Calculated properties

PBE+D3(BJ) gives ordered Hf0.5Zr0.5VS4 [P2/m] (AFM, alternating (001) planes) a volume of 18.8 Å3/atom.
PBEsol+D3(BJ) gives a two-dimensional (2D) nanosheet of gallium(II) telluride (GaTe) (+2% in-plane uniaxial strain perpendicular to the shortest lattice vector) a frequency of the lowest Γ-point optical mode (negative values denote imaginary frequencies) of 39.42 cm-1.
GGA-PBE predicts that Al4AgNi2Ru [R-3m] has a unit-cell parameter a of 4.224 Å, a lattice parameter c of 21.04 Å, a ρ of 6.653 g/cm3, an average nearest-neighbor distance of 2.528 Å, a minimum first-shell distance around Al of 2.501 Å and a maximum first-shell bond length around aluminum of 3.122 Å.
GGA-PBEsol gives TaAlMn2O6 [Fm-3m] (at the lattice parameters of Mg2AlTaO6) a me* of 0.27 m_e.
GGA-PBEsol gives Ni2GeSi [P21/m] (+2% biaxial strain in the (001) plane) (remark: doubtful) an energy difference ΔE with respect to the unstrained lattice of 8.305 meV per atom.
LDA gives Pb4C3Ge [P3m1] a volume of 19.7 Å3/atom.
PET-OMAD-S (machine-learned potential) predicts that Al3As2Sb [P3m1] (at the lattice parameters of Ga3As2Sb) has a single-crystal elastic constant C44 of 29.60 GPa, a Poisson's ratio νH in the Hill approximation of 0.280, a longitudinal wave velocity of the polycrystalline aggregate of 5.165 km/s, an isotropic aggregate VS of 2.854 km/s and a θD from elastic constants of 325.6 K.
GGA-PBEsol gives iron(III) chloride (FeCl3) [Pm-3m] (P = 8 GPa) a volume of 22.8 Å3/atom. In experiments on FeCl3 (R-3) at ambient pressure, the volume is 23.04 Å³/atom (diffraction).